Computed values

formula	space group	case	method	remark	calculated band gap [eV]	experimental value
tetragonal Ag4LiF5	I4/m	-	vdW-DF-cx	-	0.27	-
tetragonal Zn3FeTe4	P-42m	-	HISS	doubtful	2.55	-
wurtzite GaSb	-	-	N12-SX	-	0.79	GaSb (P63mc): band gap = 0.84 eV (nanostructure, monochromated valence EELS onset)
CaCd3O4	Cmmm	-	HSE	-	1.59	-
trigonal Nb3KCs2O9	P3m1	-	HSE	-	4.27	-
KLiRbIrH6	F-43m	-	GGA-PBEsol	-	3.52	-
PtAu2Zn	Cmm2	-	HSE	-	0.00	-
Ti2WCu	P4/mmm	-	DFT-LDA	-	0.00	-
rhombohedral ZnK4Sb2	R-3m	-	HSE	-	1.45	-
monoclinic ordered Cd0.2Mg0.4Zn0.4S0.4Te0.6	Cm	-	DD-PBE0	-	2.23	-
tetragonal Hf3Se2	I4/mmm	[110] axis strained by +1.5%, remaining dimensions unchanged	HSE06+D3(BJ)	-	0.00	-
rhombohedral ZnCuSr2	R3m	-	HSE06+D3(BJ)	-	0.00	-